- PtGdCdGe2 (No. 119): PBEsol magnetic moment 1.39 μB per atom
- 15R-silicon carbide, +1.6% strain along [11-20], no Poisson relaxation: r²SCAN energy relative to the unstrained cell 4.201 meV/atom, uniaxial stress, positive in tension 8.025 GPa
- HgCdO2 (No. 194): r²SCANh calculated smallest direct gap 1.752 eV
- AgCdCl3 (No. 162): HSE12s (remark: doubtful: it relaxed to a cell whose proportions differ from the given one's by over 8%) calculated smallest direct gap 4.008 eV
- V3Nb3Hf2S12 (No. 1): PBEsol electron effective mass 0.66 electron masses
- Cr2NbC2 (No. 166), uniaxial strain ε = -0.75% along [1-100]: r²SCAN lowest optical phonon at the zone centre (negative if imaginary) 133.5 cm⁻¹
- Sr2NiCuP2 (P-6m2): HISS lowest optical phonon at the zone centre (negative if imaginary) 95.67 cm⁻¹
- In7PAs6 (No. 160): r²SCAN (remark: without LO-TO splitting) highest zone-center phonon 316 cm⁻¹
- thenardite-type cadmium orthosilicate: DD-r²SCANH calculated band gap 4.47 eV
- Na2K4AsP (No. 187): r²SCAN hole mass (harmonic mean over directions) 0.901 m_e
- NbSrO3 (No. 140): HISS volume 12.8 Å³ per atom; vs expt.: NbSrO3 (Pnma): volume = 13.07 Å³/atom (diffraction)
- FeMnSi4 (No. 123): r²SCAN lattice constant a 2.714 Å, lattice constant c 10.21 Å, density 4.929 g/cm³, mean distance to the nearest neighbour 2.352 Å, mean distance from Fe to its 8 nearest neighbours 2.359 Å
- Ca4B2O6BrCl (P3m1): r²SCAN lowest optical phonon at the zone centre (negative if imaginary) -114.1 cm⁻¹, mean electronic relative permittivity 2.982, long-wavelength refractive index (mean over directions) 1.727, birefringence (extraordinary less ordinary index) -0.034
- GaIn4As5 (No. 44): HSE12s calculated band gap 0.58 eV; vs expt.: In0.8Ga0.2As (alloy, zinc blende, F-43m): band gap = 0.52 eV (film, 300 K, photoluminescence)
- ZnHg2PbTe4 (No. 115): r²SCAN+rVV10+SOC formation energy -0.21 eV per atom
- NaSbSe2 (No. 160): M06-SX calculated smallest direct gap 1.653 eV; vs expt.: NaSbSe2 (Fm-3m): band gap = 1.3 eV (298 K, approximate)
- ZnSnSeTe (No. 186): r²SCAN+rVV10 formation energy -0.40 eV per atom
- HgF (I4/mmm), at 2 GPa: LDA (remark: doubtful: it relaxed to a cell whose proportions differ from the given one's by over 8%) lowest optical phonon at the zone centre (negative if imaginary) 37.05 cm⁻¹
- ZrAsSe (Immm): r²SCAN calculated band gap 0.00 eV
- AlLuSi2O7 (No. 5): SG4 mean electronic relative permittivity 3.283, long-wavelength refractive index (mean over directions) 1.812
- MgZr2Au3 (P4/mmm): r²SCAN-L density of states within about 0.2 eV of the Fermi level 0.747 states/eV per atom
- InGa2Sb3 (I-4m2), at 3 GPa: PET-MAD-S 1.6+D3(BJ) (machine-learned potential) mean lattice thermal conductivity at 300 K 12.59 W/(m K), lattice thermal conductivity across the c axis at 300 K 14.19 W/(m K), mean lattice thermal conductivity at 300 K with a single isotope of each element 12.72 W/(m K)
- K3NaCl4 (Cmmm): MACE-MPA-0 (machine-learned potential) shear modulus (Hill average) 9.10 GPa, Young's modulus (Hill average) 23.10 GPa, Poisson's ratio (Hill average) 0.270, longitudinal speed of sound in a polycrystal 3.869 km/s, transverse speed of sound in a polycrystal 2.172 km/s, elastic Debye temperature 230.7 K
- Ba4O3F2 (No. 12): r²SCAN formation energy -3.18 eV per atom
- Al5Ir (No. 47): HSE06 (remark: doubtful: it includes the strain energy of another functional's geometry) formation energy -0.38 eV per atom
- Ag2MgCa3 (No. 123): AM05 density of states within about 0.4 eV of the Fermi level 0.733 states/eV per atom
- Al2In2N3P (No. 8), uniaxial strain ε = +1% along [001]: HSE03 volume 15.1 Å³ per atom
- PbGe7 (No. 121): LDA formation energy 0.07 eV per atom
- SrMgTi2O6 (Fm-3m): r²SCAN+D3(BJ) volume 11.4 Å³ per atom
- NiIrGe (No. 129): r²SCAN calculated band gap 0.00 eV
- Ti2LaKO6 (No. 12): HSE06 electron effective mass 1.12 electron masses
- ZrTe2 (R-3m), -0.5% biaxial strain in the (0001) plane: r²SCAN+D3(BJ) strain normal to the (0001) plane 0.226 %